Mg₂Au₃Ag₄ (C2/m, no. 12)
functional: EAM (force field)
frequency of the lowest Γ-point optical mode (negative values denote imaginary frequencies): 47.44 cm-1

C₈H₈Br₄ (P2₁/c, no. 14)
functional: HSE06+D3(BJ)
calculated band gap: 4.5 eV

AgAl₂Se₄ (P4̄2m, no. 111), in the AgAl₂Te₄ lattice
functional: r2SCAN
average DOS within approximately ±0.2 eV of the Fermi level: 0.927 states/eV per atom
G_H: 11.39 GPa
VRH-averaged elastic modulus E: 25.76 GPa
second-order elastic constant C11: 28.85 GPa
second-order elastic constant C12: 9.68 GPa
second-order elastic constant C13: 3.46 GPa

Lu₂FeO₄ (I4/mmm, no. 139), in the La₂FeO₄ lattice
functional: PBEsol+DMFT
long-time d-shell moment in the paramagnet (maximum over sites): 3.660 μ_B
largest instantaneous d-electron local moment: 3.713 μ_B

ordered SrTe₀.₂₅Se₀.₇₅ (I4/mmm, no. 139)
functional: r2SCAN
volume per atom: 33 A^3/atom

alpha-rhombohedral B, biaxial ε_∥ = +2.4%, (112̄0) plane
functional: PBEsol
volume per atom: 7 A^3/atom
lab value: unstrained B (R-3m): volume = 7.32 Å³/atom (diffraction)

Ag3Cu3Pt (Cmcm), +1% biaxial strain in the (100) plane, other dimensions held
functional: r2SCAN
mean nearest-neighbor separation: 2.646 Å
smallest first-neighbour distance of copper: 2.482 Å
maximum first-shell bond length around copper: 3.105 Å

Ga₂Al₄N₃As₃ (Cm, no. 8)
functional: MACE-MPA-0 (machine-learned potential)
remark: doubtful: it relaxed to a cell whose proportions differ from the given one's by over 8%
formation energy from the elements: -0.5 eV atom⁻¹

C20H16 (P-1), at 4.5 GPa
functional: TPSS
electron band mass: 3.30 m0

PbFBr (C2/m, no. 12)
functional: HSE06
calculated smallest direct gap: 4.267 eV

Fe7Pt (I4/mmm)
functional: r2SCAN
volume per atom: 12 A^3/atom

Pt₂NiTi₃ (R3m, no. 160)
functional: PET-OMat-S (machine-learned potential)
second-order elastic constant C11: 136.3 GPa
second-order elastic constant C12: 149.1 GPa
second-order elastic constant C13: 114.6 GPa
second-order elastic constant C33: 159.9 GPa
second-order elastic constant C44: 6.34 GPa